In experiments on In (I4/mmm), the C11 is 44.5 GPa (single crystal, 293 K), the C12 is 40.56 GPa (bct, single crystal, 77 K), the C13 is 41 GPa (tetragonal, In type) and the C33 is 44.4 GPa (single crystal, 293 K).
Q: What does r²SCAN+SOC give for face-centered tetragonal indium?
A: The density of electronic states g(E) within roughly 0.2 eV on either side of the Fermi level is 0.430 states/eV per atom, the mean Fermi speed is 15.39 10⁵ m/s, the elastic stiffness coefficient c<sub>11</sub> is 42.99 GPa, the elastic stiffness coefficient c<sub>12</sub> is 39.70 GPa, the elastic stiffness coefficient c<sub>13</sub> is 39.04 GPa and the elastic stiffness coefficient c<sub>33</sub> is 48.29 GPa.

Q: What does r²SCAN give for Cd1 S1 Sn1 Te1 in P4/mmm, #123?
A: The density of electronic states g(E) within roughly 0.2 eV on either side of the Fermi level is 0.149 states/eV per atom.

Task: estimate the PBE result for C1 Co2 Fe1 Sn1 in P4/mmm, #123 (biaxial ε<sub>∥</sub> = +0.75%, (001) plane) (remark: doubtful).
Answer: density of electronic states g(E) within roughly 0.2 eV on either side of the Fermi level 0.655 states/eV per atom

Task: estimate the r²SCAN result for Al1 Hf2 K1 O6 in Fm-3m, #225.
Answer: density of electronic states g(E) within roughly 0.2 eV on either side of the Fermi level 0.391 states/eV per atom

Task: estimate the WC result for beta-diniobium nitride (remark: doubtful: the k-mesh, or the interpolation on it, may be too coarse).
Answer: density of electronic states g(E) within roughly 0.2 eV on either side of the Fermi level 0.385 states/eV per atom

Q: What does r²SCAN+rVV10 give for Hf1 Mo1 N4 Nb2 in P2/m, #10 (biaxial ε<sub>∥</sub> = +3%, (001) plane)?
A: The density of electronic states g(E) within roughly 0.2 eV on either side of the Fermi level is 0.314 states/eV per atom.

Task: estimate the GFN1-xTB (tight binding) result for C1 Ge1 Si2 in P-4m2, #115 (ε<sub>biax</sub> = +2% in the (001) plane, all other strains zero).
Answer: density of electronic states g(E) within roughly 0.2 eV on either side of the Fermi level 0.078 states/eV per atom, elastic strain energy 11.19 meV/atom and average in-plane normal stress (+ tensile, − compressive) 5.334 GPa

Task: estimate the PBEsol result for IrRhCo2 in P3m1 (remark: doubtful: the average over energy may be far from the value at the Fermi level itself, and can even change the other way).
Answer: density of electronic states g(E) within roughly 0.2 eV on either side of the Fermi level 1.057 states/eV per atom

Task: estimate the PBE+D3(BJ) result for C1 Ge1 Si1 Sn1 in R3m, #160 (ε<sub>biax</sub> = -3% in the (0001) plane, all other strains zero).
Answer: density of electronic states g(E) within roughly 0.2 eV on either side of the Fermi level 0.074 states/eV per atom

Q: What does PBE give for Co2 Mn3 Ni1 in P4/mmm, #123 (biaxial ε<sub>∥</sub> = -0.8%, (001) plane)?
A: The density of electronic states g(E) within roughly 0.2 eV on either side of the Fermi level is 0.782 states/eV per atom, the spin polarisation near the Fermi level is 60.30 %, the highest spin moment of any atom is 3.270 μ_B, the elastic strain energy is 1.377 meV/atom and the average in-plane normal stress (+ tensile, − compressive) is -2.201 GPa.

Task: estimate the SCAN result for Ag1 Al1 Co1 Ti1 in P4mm, #99.
Answer: density of electronic states g(E) within roughly 0.2 eV on either side of the Fermi level 0.821 states/eV per atom

Task: estimate the LDA result for Sn6 Ti1 W1 in C2/m, #12.
Answer: density of electronic states g(E) within roughly 0.2 eV on either side of the Fermi level 0.836 states/eV per atom and highest spin moment of any atom 0.000 μ_B

Task: estimate the BLYP result for Bi1 Fe1 Ru2 in Fm-3m, #225 (in the Ru<sub>2</sub>FeSn lattice).
Answer: density of electronic states g(E) within roughly 0.2 eV on either side of the Fermi level 0.802 states/eV per atom, mean Fermi speed 2.253 10⁵ m/s, spin polarisation near the Fermi level -55.25 % and highest spin moment of any atom 3.164 μ_B

Q: What does LDA give for Ag3 Al5 in P4/mmm, #123?
A: The density of electronic states g(E) within roughly 0.2 eV on either side of the Fermi level is 0.338 states/eV per atom.

Task: estimate the PBE result for Au3 Be4 In1 in R3, #146.
Answer: density of electronic states g(E) within roughly 0.2 eV on either side of the Fermi level 0.233 states/eV per atom

Q: What does PBEsol give for Ag1 Cu1 Pd1 Sn1 in F-43m, #216?
A: The density of electronic states g(E) within roughly 0.2 eV on either side of the Fermi level is 0.321 states/eV per atom, the mean Fermi speed is 10.37 10⁵ m/s, the elastic stiffness coefficient c<sub>11</sub> is 132.6 GPa, the elastic stiffness coefficient c<sub>12</sub> is 137.5 GPa and the elastic stiffness coefficient c<sub>44</sub> is 60.41 GPa.

Q: What does PW91 give for Al8 Ca1 Y1 in Cmmm, #65?
A: The density of electronic states g(E) within roughly 0.2 eV on either side of the Fermi level is 0.539 states/eV per atom.

Task: estimate the r²SCAN result for Al3 Co1 Cu1 in P3m1, #156.
Answer: density of electronic states g(E) within roughly 0.2 eV on either side of the Fermi level 0.256 states/eV per atom

Experimentally, Cs1 Mn2 P2 (I4/mmm) has an ordered moment of 2.94 μB (for Mn, 3.5 K, neutron powder diffraction).
Q: What does WC give for Cs1 Mn2 P2 in I4/mmm, #139 (remark: doubtful: the run may have ended in a false, metastable or unconverged electronic or spin state)?
A: The density of electronic states g(E) within roughly 0.2 eV on either side of the Fermi level is 0.684 states/eV per atom, the spin polarisation near the Fermi level is -66.69 % and the highest spin moment of any atom is 1.751 μ_B.

Q: What does LDA give for Ge1 Si1 in P6<sub>3</sub>/mmc, #194?
A: The density of electronic states g(E) within roughly 0.2 eV on either side of the Fermi level is 0.356 states/eV per atom, the G<sub>H</sub> is 32.41 GPa, the Young's modulus E in the Hill approximation is 86.22 GPa and the ΔE relative to Imm2 is 337.2 meV/atom.

Task: estimate the r²SCAN result for Cr1 Nb1 S4 in P-6m2, #187 (P = 8 GPa) (remark: doubtful).
Answer: density of electronic states g(E) within roughly 0.2 eV on either side of the Fermi level 0.429 states/eV per atom

Task: estimate the PBE result for cubic PbVO<sub>3</sub> in Pm-3m, #221.
Answer: density of electronic states g(E) within roughly 0.2 eV on either side of the Fermi level 0.394 states/eV per atom, spin polarisation near the Fermi level 34.56 % and highest spin moment of any atom 0.630 μ_B

Q: What does WC give for Ge3 Nb1 Ta2 in P-3m1, #164?
A: The density of electronic states g(E) within roughly 0.2 eV on either side of the Fermi level is 0.661 states/eV per atom.

Q: What does SCAN give for Ca2 O6 Sb1 Ta1 in P4/mmm, #123?
A: The density of electronic states g(E) within roughly 0.2 eV on either side of the Fermi level is 0.158 states/eV per atom.

Q: What does PBE give for Co4 Ge1 Pt1 in P-6m2, #187?
A: The density of electronic states g(E) within roughly 0.2 eV on either side of the Fermi level is 1.198 states/eV per atom, the spin polarisation near the Fermi level is -56.52 % and the highest spin moment of any atom is 1.710 μ_B.

Task: estimate the PBEsol result for L12 trinickel silicide (P = 2.5 GPa) (remark: doubtful).
Answer: density of electronic states g(E) within roughly 0.2 eV on either side of the Fermi level 0.444 states/eV per atom

Q: What does PBE+D3(BJ) give for Al1 In1 P2 in P-6m2, #187 (remark: doubtful)?
A: The density of electronic states g(E) within roughly 0.2 eV on either side of the Fermi level is 0.225 states/eV per atom.

Q: What does PBE give for K1 O6 Ru2 Sc1 in Amm2, #38 (in the KScHf<sub>2</sub>O<sub>6</sub> lattice)?
A: The density of electronic states g(E) within roughly 0.2 eV on either side of the Fermi level is 0.613 states/eV per atom, the spin polarisation near the Fermi level is 5.74 % and the highest spin moment of any atom is 1.031 μ_B.

Q: What does PBE give for Ru3Co2Ga5 in R-3m (-1.5% biaxial strain in the (0001) plane) (remark: doubtful)?
A: The density of electronic states g(E) within roughly 0.2 eV on either side of the Fermi level is 0.533 states/eV per atom.

Q: What does PBEsol give for Ge1 In1 Sb1 Te4 in I-4m2, #119 (P = 8 GPa)?
A: The density of electronic states g(E) within roughly 0.2 eV on either side of the Fermi level is 0.341 states/eV per atom.

Q: What does LDA give for Cd1 Lu1 V1 in I4mm, #107 (remark: not the ground state)?
A: The density of electronic states g(E) within roughly 0.2 eV on either side of the Fermi level is 1.463 states/eV per atom, the mean Fermi speed is 1.723 10⁵ m/s, the spin polarisation near the Fermi level is 8.70 % and the highest spin moment of any atom is 2.084 μ_B.

Q: What does PBE give for an atomically thin sheet of MoTe<sub>2</sub> (molybdenum ditelluride) (uniaxial strain of -2% in the sheet plane, transverse to the shortest primitive vector) (remark: doubtful)?
A: The density of electronic states g(E) within roughly 0.2 eV on either side of the Fermi level is 0.160 states/eV per atom.